Simulation summary

## Y2Ir3Ga (P63/mmc)
HISS results
average DOS within approximately ±0.4 eV of the Fermi level: 0.424 states/eV per atom

## Al3 Ga2 Ir1 Sc3, slab model of the (10-10) surface, about 12 Å thick (on the ordered crystal's own axes), with Sn for the outermost Ga
DFT (LDA) results
remark: doubtful: the average over energy may be far from the value at the Fermi level itself, and can even change the other way
average DOS within approximately ±0.2 eV of the Fermi level: 0.691 states/eV per atom

## orthorhombic Co3 Si1 (Cmcm), (001) face, 5.5 Å film
DFT-r2SCAN results
work function: 4.8 eV

## monoclinic B2 Mo1 Ni1 (P2₁/m)
DFT (LDA) results
average DOS within approximately ±0.4 eV of the Fermi level: 0.311 states/eV per atom

## monoclinic tantalum diselenide (C2/m)
HSE06+D3(BJ) results
V/N: 20 Å3/atom
observed: TaSe2 (P63/mmc): volume 21.67 Å³/atom (diffraction)

## CaMgNi3O8 (Cm)
SevenNet-0 (machine-learned potential) results
V/N: 11 Å3/atom

## tetragonal Cu1 Ge2 La1 Ni1 (I-4m2), (100) face, 6.3 Å film
DFT-r2SCAN results
surface energy γ: 1.5 J/m2

## monoclinic Br5 Sb1 Sr4 (C2/m), (100) face, 9.2 Å film
DFT-HSE06 results
calculated Eg: 2.3 eV

## Pb2CdSTe2 (P-3m1)
HISS+SOC results
calculated direct gap Eg,dir: 0.797 eV

## tetragonal Co1 In2 (I4/mcm), (101) face, 10.5 Å film
DFT-HSE06 results
remark: doubtful: it includes the strain energy of another functional's geometry
surface energy γ: 0.9 J/m2

## orthorhombic Ni1 P1 S1 (Pca2₁)
DFT-HSE06 results
calculated Eg: 0.0 eV

## tetragonal Ce1 Cu1 O1 Te1 (P4/nmm), (100) face, 4.0 Å film
DFT-PBEsol results
surface energy γ: 0.6 J/m2